Simulation summary

cubic BeZn3S4 (space group P-43m) / HSE06 / calculated least direct gap: 4.02 eV
rhombohedral MnMgSe2 (space group R-3m) / r2SCAN+DMFT at 600 K with no U on the anions / absorption coefficient at 633 nm by DMFT: 0.0 per μm / reflectance at 633 nm by DMFT: 19 %
Fe13Si2 (space group P-1), (11-2) surface / r²SCAN / surface energy: 2.35 J/m2
Nb3W2Mo4 (space group P-3m1), (11-21) surface / r²SCAN / work function: 4.10 eV
Be5Te3Se2 (space group I-4m2) / AMSET without the carriers' screening of phonons (r2SCAN's bands fitted to HSE06's, with spin-orbit coupling) / share of polar phonons in the pure crystal's scattering of holes at 600 K: 87 % / ratio of the best axis's peak power factor with holes at 600 K by AMSET to the worst axis's at that doping: 17.7 / peak power factor with holes at 600 K by AMSET along the best axis: 17.9 μW/(cm K²) / conductivity with 10¹⁹ holes per cm³ at 600 K by AMSET: 53 S/cm / mobility with 10¹⁹ holes per cm³ at 600 K by AMSET: 33 cm²/(V s)
monoclinic AlGaTe3 (space group Cc) / r2SCAN+rVV10 / lattice thermal conductivity along a at 300 K by the Boltzmann equation in r2SCAN: 4.24 W/(m K) / lattice thermal conductivity along b at 300 K by the Boltzmann equation in r2SCAN: 3.21 W/(m K) / lattice thermal conductivity along c at 300 K by the Boltzmann equation in r2SCAN: 4.86 W/(m K) / free path beyond which half of the heat is carried at 300 K by the Boltzmann equation in r2SCAN: 86.8 nm / mean lattice thermal conductivity with one isotope of each element at 300 K by the Boltzmann equation in r2SCAN: 4.18 W/(m K) / share of the heat-carrying phonons' scattering that is by four-phonon collisions at 300 K by the Boltzmann equation in r2SCAN: 9.9 %
rhombohedral Ni3Sc2Si (space group R-3m) / r²SCAN / energy of formation: -0.71 eV/atom
cubic Ir7Y4Ge6 (space group Im-3m), (1 1 1) slab / r²SCAN / surface energy: 1.72 J/m2
tetragonal Tl3Tb5 (space group I4/mcm) / r²SCAN / volume: 28.5 Å³/atom; vs lab value: Tl3Tb5 (P63/mcm): volume = 28.78 Å³/atom (diffraction)
In2AlN3 (space group Cmc21) / r2SCANh / calculated band gap: 2.02 eV
trigonal Ga3Fe2Mn4 (space group P-3m1), (01-12) slab / r²SCAN / work function: 4.19 eV
cubic ordered Mg0.25Cd0.75Se (space group P-43m), temperature: 600, bands: hse06, carriers: holes, doping: 19 / strained cells' stresses (r2SCAN+rVV10) / longitudinal modulus, as AMSET was given it: 73 GPa
monoclinic Ti2Sc2O7 (space group C2/m) / HSE06 / calculated band gap: 5.44 eV
orthorhombic Al2EuS4 (space group Fddd) / HSE06 / calculated least direct gap: 2.94 eV
irarsite (IrAsS) (space group P2_13) / HSE06 with spin-orbit coupling where it matters, at 300 K / density-of-states mass of the holes in HSE06: 1.77 mₑ
monoclinic GaCdAgTe3 (space group Cc), wavelength: 980, thickness: 1000, diameter: 20, bias: 1, gap: HSE06, bands: hse06 / a photodiode's simulation (drift-diffusion, with HSE06's gap and carriers and r2SCAN+rVV10's spectrum) / photodiode bandwidth: 20.45 GHz / quantum efficiency at 980 nm: 85 % / bandwidth-efficiency product: 17.48 GHz / saturation current density: 2018.0 A/cm²
Cu2B2SeS3 (space group C2), (210) surface / r2SCAN+rVV10 / surface energy: 0.64 J/m2
GaNbO4 (space group C2/m) / HSE06 / calculated least direct gap: 5.41 eV
ReTe2 (space group P-1) / r2SCAN+rVV10 / shear modulus: 26 GPa / Young's modulus: 65 GPa
rhombohedral Zr2AsSe (space group R3m) / r²SCAN / net moment: 0.00 μB/atom
orthorhombic TiIn2O5 (space group Pnma) / r²SCAN / density-of-states mass of the electrons: 0.32 mₑ / density-of-states mass of the holes: 15.96 mₑ / electrons' least distance to the next band, among the states near their edge: 0.73 eV / electron mass in the lightest direction: 0.30 mₑ / electron mass in the heaviest direction: 0.36 mₑ / distance from the electrons' edge to the other spin's: 0.00 eV
tetragonal Cu2Sr5O8 (space group I4/mmm) / AMSET without the carriers' screening of phonons (r2SCAN's bands fitted to HSE06's, with spin-orbit coupling) / mobility of electrons at 600 K by AMSET: 5 cm²/(V s) / peak power factor with electrons at 600 K by AMSET: 2.3 μW/(cm K²) / Seebeck coefficient with 10¹⁹ electrons per cm³ at 600 K by AMSET: -357 μV/K / peak figure of merit with electrons at 600 K for an assumed lattice: 0.12 / mobility of electrons at 600 K by AMSET along the second-best axis: 7 cm²/(V s) / rate at which polar phonons scatter electrons in the pure crystal at 600 K: 434.3 per ps
tetragonal SnNa4 (space group I4/m) / r²SCAN / volume: 28.9 Å³/atom
trigonal In2Bi2S5 (space group P-3m1), (0001) slab / r2SCAN+rVV10 / surface energy: 0.14 J/m2